DFT results

RPBE//rev-vdW-DF2 run on SiBr2Cl* → SiBr2* + Cl* on the Si-terminated NbSi2(10-12) surface finished: activation barrier from the adsorbed reactant = 0.27 eV
RPBE-D3//r2SCAN+rVV10 run on NEt3 adsorbed on amorphous SiO2 with 4.1 Si-CH3 per nm², coverage 0.69 per nm², intact (remark: not checked against measurements; one small patch, and a learned potential made the glass) finished: adsorption energy (negative if bound) = -0.60 eV
RPBE//rev-vdW-DF2 run on CCHCHCHCCHO on the (111) surface of molybdenum (remark: the same calculation in rev-vdW-DF2 missed its lab check) finished: formation energy (against CH4(g), H2O(g) and H2(g)) = 7.02 eV
TASK on r2SCAN geometries run on Te-doped Si3Ge (P-4m2, 1.5×10²¹ cm⁻³, 4.17% of Si sites substituted), ordered alloy, periodic array of neutral dopants, site beside 2 Si and 2 Ge, at the undoped r2SCAN lattice, site symmetry mm2, no spin-orbit coupling (remark: not checked against measurements; another form is close in energy, and other methods may prefer it; the sampled k-points may miss some valleys) finished: Fermi level above the conduction band edge (undoped host with as many electrons in jellium) = 0.822 eV
one-shot HSE06 on r2SCAN+rVV10 orbitals and geometries run on a free-standing (100) film of 8 cation layers cut from rock salt (Fm-3m) MgO, 2×2 cell, with 2 × (O replaced by NH) on each face per 35 Å² cell (remark: this method missed its lab check; sensitive to the arrangement of H; the k-mesh can miss a band edge) finished: ionisation energy (from the bulk band edge, mean of both faces) = 5.98 eV
r²SCAN run on RuAl in Pm-3m, Ru vacancy (remark: this method missed its lab check on diffusion in compounds; uses lower magnetic states in which it wasn't relaxed) finished: effective formation energy (stoichiometric crystal at 300 °C) = 1.53 eV
HSE06 on r2SCAN geometries run on cubic In2O3 (space group Ia-3) in which Ga replaces 3.12% of the In atoms (9.5×10²⁰ cm⁻³), neutral dopant in a periodic supercell, site coordinated by 6 O, undoped r2SCAN lattice parameters, site symmetry -3, without SOC (remark: not checked against measurements) finished: theoretical band gap of the undoped host = 2.587 eV
HSE06+rVV10 on r2SCAN+rVV10 geometries run on one Ga atom on free-standing monolayer 1T-ZrS2 with one S vacancy in the upper face (remark: the same calculation in r2SCAN+rVV10 missed its lab check; a site away from the opening is lower) finished: binding energy (at its deepest site, against the free atom, positive if bound) = 2.41 eV, energy relative to an adatom on the pristine sheet (at its deepest site) = 0.01 eV
rev-vdW-DF2//r2SCAN+rVV10 run on bare Ru(0001), reaction Hf(NEtMe)4 → C12H31HfN4* + H* (by C-H scission; Hf(NEtMe)4 = tetrakis(ethylmethylamido)hafnium) at a full inhibitor layer of butanethiol (bound by BuSH → C4H9S* + ½ H2; 5.7 per nm²), 1.57 nm² cell (remark: not checked against measurements; from a constrained structure, not a true saddle) finished: transition-state energy (relative to the separated reactants) = 5.62 eV, activation barrier (from the adsorbed state) = 6.19 eV, shift of the transition-state energy by the inhibitor (inhibited less uninhibited surface, each at its best site) = 8.32 eV
r2SCAN ΔSCF on r2SCAN+rVV10 geometries run on hydroxylated α-Al2O3(0001) slab carrying 15.3 bridging OH groups per square nanometer of surface, F atom (in HF, which has no bond to the surface; bonded to H; accepting 2 H bonds from O, donating an H bond to O) of reacted F2 (split into F (on O) and HF (with H from the slab, with no bond to the surface)), areal coverage of 0.73 per square nanometer (remark: its lab check passed, but had no case like this; other products may be lower) finished: core-level F 1s binding energy (from the vacuum level of the adsorbate-free surface, calibrated to one measured line) = 689.73 eV
TASK on r2SCAN geometries run on GaAs (F-43m) with C on 3.12% of the As sites (6.9×10²⁰ cm⁻³), periodic array of neutral dopants, at the undoped r2SCAN lattice, no spin-orbit coupling (remark: not checked against measurements) finished: energy of the conduction valley at L relative to the band edge (undoped host) = 0.337 eV, change on doping in the energy of the conduction valley at L relative to the band edge = 0.194 eV
r²SCAN run on interstitial hydrogen in amorphous indium gallium zinc oxide (In:Ga:Zn = 2:3:1), hydroxyl form, q = -1, O bound to Ga/Zn at 1.94/2.04 Å, next-closest O to H 1.83 Å away (remark: a learned potential made the glass; this method's wavenumbers just missed their lab check) finished: harmonic O-H stretch wavenumber = 3411 cm-1, O-H bond length = 0.981 Å, Bader charge of H = 0.62 e
scalar-relativistic r2SCAN run on Rb–Ag pair (neutral atoms, isolated), lowest state identified, atoms colliding head-on, vs. initial relative kinetic energy (remark: not checked against measurements) finished: distance of closest approach (at 1 eV) = 2.124 Å, distance of closest approach (at 3 eV) = 1.959 Å, distance of closest approach (at 10 eV) = 1.701 Å, distance of closest approach (at 30 eV) = 1.439 Å, distance of closest approach (at 100 eV) = 1.153 Å, distance of closest approach (at 300 eV) = 0.915 Å
LAK on r2SCAN geometries run on amorphous InGaZnO4, O atom (bonded to 1 In, 2 Ga and 1 Zn; 2.71 Å from the defect) at an O vacancy holding one H (charge -1; as H on metal; the missing O was bonded to 2 In and 1 Ga; nearest metals In at 1.9 Å, In at 2.5 Å, Ga at 3.1 Å, Ga at 3.7 Å and Ga at 3.8 Å) (remark: such values missed their lab check; a learned potential made the glass; it may ionize in a larger cell; metals trap two of the electrons, and in HSE06 such forms are almost never as stable as charge +1) finished: quadrupole coupling C_Q of ¹⁷O = 3.10 MHz
HSE06 on r2SCAN geometries run on amorphous In-Ga-Zn oxide (In:Ga:Zn = 1:3:6), Zn atom (bonded to 4 O; 3.50 Å from the defect) at an O vacancy (charge +2; the missing O was bonded to 1 Ga and 3 Zn; nearest metals Zn at 1.9 Å, Zn at 2.4 Å, Ga at 2.8 Å, Zn at 3.0 Å and Zn at 3.1 Å) (remark: such values missed their lab check; a learned potential made the glass) finished: quadrupole coupling C_Q of ⁶⁷Zn = 46.4 MHz
transition-state theory on optB88-vdW//r2SCAN+rVV10 run on a-Si3N4 surface bearing 4.3 NH2 groups and 4.3 NH groups per nm², reaction N-H* + Mo(C6H6)2 → N-Mo(C6H6)(C6H6·H)*, cell footprint 1.16 nm², gas pressure set to 10 Pa (remark: r2SCAN+rVV10 missed its lab check on sticking probabilities; a lower path may exist; a structure isn't fully relaxed; an approximate top, which may be no true saddle; its edge-sharing tetrahedra may be unusually reactive; one patch of a glass that a learned potential made; the product can fall back, so it assumes a further step that takes 1 s; the slab has a lower form) finished: log10 of the net rate per site in s⁻¹, ignoring competing reactions (150 °C) = -15.4, log10 of the net rate per site in s⁻¹, ignoring competing reactions (250 °C) = -15.1, log10 of the net rate per site in s⁻¹, ignoring competing reactions (350 °C) = -14.9, log10 of the net rate per site in s⁻¹, ignoring competing reactions (450 °C) = -14.7
harmonic transition-state theory on rev-vdW-DF2 run on reaction cyclo[C(CH2CH3)CH2CH2CHCH]* → EtCpH* + H* on Ni/Si-terminated NiSi(111), EtCpH: 1-ethylcyclopentadiene (remark: this method missed its lab check on barriers) finished: log10 of the forward rate constant in s⁻¹ (200 °C) = 1.0, log10 of the forward rate constant in s⁻¹ (300 °C) = 3.1, log10 of the forward rate constant in s⁻¹ (400 °C) = 4.5, log10 of the backward rate constant in s⁻¹ (300 °C, per site at unit coverages) = 4.0
r2SCAN+rVV10 run on 3R-molybdenum disulfide in R3m, rhombohedral, aluminum interstitial defect finished: Bader charge of the Al atom (defect charge +3) = 2.40 e, Bader charge of the Al atom (defect charge +2) = 2.29 e, Bader charge of the Al atom (defect charge +1) = 2.17 e
r2SCAN+rVV10//rev-vdW-DF2 run on the reaction PF2O* → PFO* + F* on Rh(211) (remark: the same calculation in rev-vdW-DF2 missed its lab check; the slab's lower magnetic state isn't used) finished: activation barrier from the adsorbed reactant = 0.86 eV
r2SCAN+rVV10//rev-vdW-DF2 run on CHCC* → CH* + C2* on Al-terminated θ-CuAl2(001) (remark: not checked against measurements; the surface itself rearranges) finished: reaction energy (each species adsorbed separately) = -0.08 eV
B2GP-PLYP-D3(BJ)//ωB97X-D3(BJ) run on gas-phase ion-pair formation e⁻ + SnCl4(SMe2) → SnCl3(SMe2)⁺ + Cl⁻ + e⁻ (remark: not checked against measurements) finished: thermochemical threshold energy at 0 K = 6.53 eV
ωB97M-V//ωB97X-D3(BJ) run on the gas-phase dissociation SnCl3(NH2)⁻ → SnCl2(NH2) + Cl⁻ (remark: not checked against measurements) finished: dissociation energy at 0 K = 2.05 eV
scalar-relativistic CCSD(T) run on O–Ca pair (neutral atoms, isolated), lowest electronic state found, relative to the separated-atom limit (remark: not checked against measurements) finished: interaction energy (0.35 Å apart) = 1032.1 eV, interaction energy (0.4 Å apart) = 753.2 eV, interaction energy (0.45 Å apart) = 566.6 eV, interaction energy (0.5 Å apart) = 428.3 eV, interaction energy (0.6 Å apart) = 238.6 eV, interaction energy (0.7 Å apart) = 131.5 eV
harmonic transition-state theory on optB88-vdW//rev-vdW-DF2 run on AlFI3(ads) → AlI3(ads) + F(ads) on Al-terminated γ-TiAl(110) (remark: the same calculation in rev-vdW-DF2 missed its lab check on barriers; the path may rise further; only an estimate, as no saddle converged; a reactant or product has no intact minimum; further bonds break past the saddle) finished: log10 of the forward rate constant in s⁻¹ (200 °C) = 3.0, log10 of the forward rate constant in s⁻¹ (300 °C) = 4.7, log10 of the forward rate constant in s⁻¹ (400 °C) = 5.9
CCSD(T)//ωB97X-D3(BJ) run on reaction AlH(NH3)(g) + e⁻ → AlH⁺(g) + NH3(g) + 2e⁻ (remark: not checked against measurements) finished: thermochemical threshold energy at 0 K = 8.80 eV
LAK on r2SCAN geometries run on amorphous oxide of In and Ga in the atomic ratio 3:1, O atom (bonded to 4 In; 3.48 Å from the defect) at interstitial H (charge +1; as a hydroxyl; nearest metals In at 2.7 Å, In at 2.8 Å, In at 2.8 Å, Ga at 3.0 Å and In at 3.2 Å) (remark: such values missed their lab check; a learned potential made the glass; includes a lasting rearrangement of the glass) finished: quadrupole coupling C_Q of ¹⁷O = 2.48 MHz
r2SCAN-D4//ωB97X-D3(BJ) run on gas-phase ion-pair formation e⁻ + GeCl2(OMe) → GeCl(OMe)⁺ + Cl⁻ + e⁻ (remark: not checked against measurements) finished: thermochemical threshold energy at 0 K = 7.93 eV
r2SCAN+rVV10//rev-vdW-DF2 run on CNH(ads) → NH(ads) + C(ads) on mixed-terminated (Al/Ni) NiAl(110) (remark: the same calculation in rev-vdW-DF2 missed its lab check) finished: activation barrier from the adsorbed reactant = 1.03 eV
r²SCAN run on SrAu3Ge in P4/nmm, tetragonal finished: lattice constant a = 6.308 Å, lattice constant c = 5.559 Å [measured: a = 6.264, c = 5.508 Å (173 K, diffraction)]
PBE0-D3(BJ)//ωB97X-D3(BJ) run on gas-phase dissociation ZnCpCl → ZnCl + Cp (remark: not checked against measurements) finished: bond dissociation energy at 0 K = 2.81 eV
HSE06-D3//r2SCAN+rVV10 run on AlMe2Cl adsorbed on bare rutile SnO2(110), molecular adsorption, coverage 0.78 nm⁻² (remark: not checked against measurements; depends on the slab's thickness; at best metastable, as a reacted form is lower in r2SCAN+rVV10) finished: adsorption energy (against half a free [AlMe2Cl]2 molecule) = -2.35 eV
HSE06 on r2SCAN geometries run on amorphous oxide with a metal composition of In:Ga:Zn = 5:1:6, Zn atom (bonded to 5 O; 3.92 Å from the defect) at an O vacancy holding one H (charge +1; as H on metal; the missing O was bonded to 1 In, 1 Ga and 2 Zn; nearest metals Ga at 1.8 Å, Zn at 2.0 Å, In at 2.1 Å, Zn at 2.7 Å and Zn at 3.0 Å) (remark: such values missed their lab check; a learned potential made the glass) finished: quadrupole coupling C_Q of ⁶⁷Zn = 21.9 MHz